[r2SCAN+D3(BJ)] NaTlO2 [I41/amd], (001) slab, 9.4-Å-thick slab: surface energy per unit area = 1.18 J/m²
[GGA-PBEsol] WB4 [Immm]: bulk modulus B0 = 303 GPa [expt.: WB4 (hexagonal hP10, P63/mmc): bulk modulus = 262.5 GPa (single crystal, 295 K, single-crystal X-ray diffraction under pressure to 54 GPa)]
[AM05] InGa4As5 [I-4m2], neutral As vacancy (site 3 of 3), 30-atom cell, from the pure elements (remark: doubtful: it includes the strain energy of another functional's geometry): energy of formation = 3.27 eV
[HSE] TiTaAl4 [Cmcm], neutral interstitial H, 36-atom supercell, referenced to the pure elements (remark: doubtful: it includes the strain energy of another functional's geometry): energy of formation = 0.61 eV